Computed values

DFT-LDA predicts that Ca2InN (space group Cmcm, orthorhombic) has a calculated band gap of 0.00 eV. Experimentally, it has a band gap of 0 eV (a metal, no gap). RPBE gives Bi5In5Sn2 (space group C2/m, monoclinic) (remark: relaxed again to a volume 9% larger than its try's) a RPBE Ead(CO) of 0.00 eV. DFT (r2SCAN) gives the V(N)⁰ defect in CdNTm3 (space group Pm-3m, cubic) (remark: 4f moments left out) a ΔM_tot per vacancy of 0.00 Bohr magnetons. DFT (r2SCAN) predicts that BeMgTe2(102) (space group I-42d, tetragonal) has an adsorption energy of the undissociated H2 molecule with the r²SCAN meta-GGA of -0.11 eV. r2SCAN+rVV10 predicts that B2 HfRh(211) has a specific surface energy of 2.07 J m-2. RPBE gives the (301) surface of Pd6CuZn2 (space group P42/mnm) an adsorption energy of atomic hydrogen at the GGA-RPBE level of -0.45 eV, a RPBE Ead(OOH) of 3.903 eV and an E_ads(H) − E_ads(OOH) (RPBE) of -4.35 eV. hybrid DFT (HSE06) gives β-InSe (space group P63/mmc) a calculated minimum vertical gap between the valence and conduction bands of 1.20 eV and a calculated fundamental gap including spin–orbit effects of 1.17 eV. When InSe (P63/mmc) is measured, the band gap is 1.34 eV (12 K, photoluminescence) and the band gap is 1.34 eV (as the energy of the lowest free exciton, at 17 K, by optical absorption, on a single crystal). DFT (r2SCAN) predicts that Fe2Si2Y(116) (space group I4/mmm, tetragonal) has a specific surface energy of 1.81 J m-2. r2SCAN+rVV10 gives OsTcTi2(221) (space group Fm-3m, cubic) a work function φ of 4.09 eV. r2SCAN+rVV10 gives As3SrTh2 (space group Immm, orthorhombic) a mass density of 7.66 g/cm3, a formation energy with respect to competing phases of 10 meV/atom, a cohesive energy Ec of 5.57 eV per atom and a DOS at EF of 0.36 per eV per atom. DFT (r2SCAN) gives full-Heusler Ga2LiRh a K0 of 125 GPa. r2SCAN+rVV10 predicts that As2Ga2Sr (space group R-3m, rhombohedral) has a K0 of 61 GPa. DFT (r2SCAN) gives PuRu2Si2 (space group I4/mmm, tetragonal) a mean atomic volume of 16.9 Å³/atom. DFT (r2SCAN) predicts that YHf3Ir2 (space group Fd-3m) has a Wulff-averaged surface energy of 1.528 J m-2, a percentage of total facet area from the dominant form in the equilibrium morphology of 47 %, an ECS flatness of 1, an equilibrium crystal shape (ECS) elongation of 1, a Wadell sphericity of the Wulff polyhedron of 0.96 and a formation energy at a particle size of 5 nm of -0.388 eV per atom. DFT (r2SCAN) gives GdNiAl4 (space group Cmcm) a mass density of 5.22 g/cm3, a formation energy with respect to competing phases of -1 meV/atom, a cohesive energy Ec of 4.41 eV per atom and a DOS at EF of 0.32 per eV per atom. DFT (r2SCAN) gives Cu2SiSe2S (space group Cmc21) a mean atomic volume of 19.5 Å³/atom. hybrid DFT (HSE06) predicts that orthorhombic yttrium molybdate (space group Pbcn, orthorhombic) has a calculated band gap of 5.48 eV. Experiment gives Y2Mo3O12 (phase not stated) an optical gap of 4.1 eV (undoped, sol-gel sample, absorbs water, optical absorption). DFT (r2SCAN) gives C6Ti5W(10-1) (space group C2/m, monoclinic) a specific surface energy of 1.61 J m-2. the study of doping limits (r2SCAN+rVV10, against HSE06's band edges) predicts that Cu2BeGeS4 (space group I-42m) has an E_CBM − E_pin for n-type doping of 0.846 eV and a VBM-referenced Fermi energy at the hole-doping limit of 0.06 eV. DFT (r2SCAN) predicts that Bi4Pu2Zn (space group P-4m2, tetragonal) has a K0 of 53 GPa. the study of a defect (r2SCAN, against HSE06's band edges, with one trapped carrier's self-interaction removed) gives the Na(Mg) defect in MgSe4Zn3 (space group P-43m, cubic) an energy of formation of the defect with the Fermi energy at the gap centre, in the growth limit that favours it of 0.58 eV. DFT (r2SCAN) gives Co10Ge3O16 (space group R-3m, rhombohedral) (remark: the magnetic order is undecided) a magnetic moment per atom of 0.21 Bohr magnetons per atom. hybrid DFT (HSE06) predicts that GdKS4Si (space group P21/m, monoclinic) has a calculated band gap of 3.51 eV. DFT (r2SCAN) predicts that VZn2 (space group I4/mmm) has a modulus of rigidity of 54 GPa and an E-modulus of 140 GPa. r2SCAN+rVV10 gives La4Mg3Ni2 (space group P2/m, monoclinic) a K0 of 39 GPa. RPA, on RPBE's structures gives Al3C5Hf3(0001) (space group P63/mmc, hexagonal) a CO adsorption energy E_ads calculated within the random-phase approximation (RPA) of -1.41 eV. hybrid DFT (HSE06) predicts that B2C6Ca (space group Cmcm, orthorhombic) has a calculated band gap of 1.06 eV. DFT (PBEsol) gives C16SrTa8Ti7 (space group P-1, triclinic) an E_form of -0.65 eV per atom. HSE06, as a correction to r2SCAN gives GaLa3O6(110) (space group Cmc21, orthorhombic) an EA (HSE06) of 0.23 eV and an ionisation energy (IE) of the most stable crystal face calculated with HSE06 of 5.74 eV. DFT (r2SCAN) gives the Ni(i) defect in Al3Hf5N (space group P63/mcm, hexagonal) a binding energy of a single interstitial Ni atom of -0.58 eV, an excess volume of the cell with one added Ni atom over the pristine cell of 10.6 Å3 and a change in total magnetization of the cell upon insertion of one Ni atom of 0.00 Bohr magnetons. DFT (r2SCAN) gives Al2LaRh2 (space group P4/nmm, tetragonal) a modulus of rigidity of 35 GPa and an E-modulus of 95 GPa. DFT (r2SCAN) predicts that Al2BaCa2Si2 (space group Immm, orthorhombic) has a modulus of rigidity of 37 GPa and an E-modulus of 88 GPa.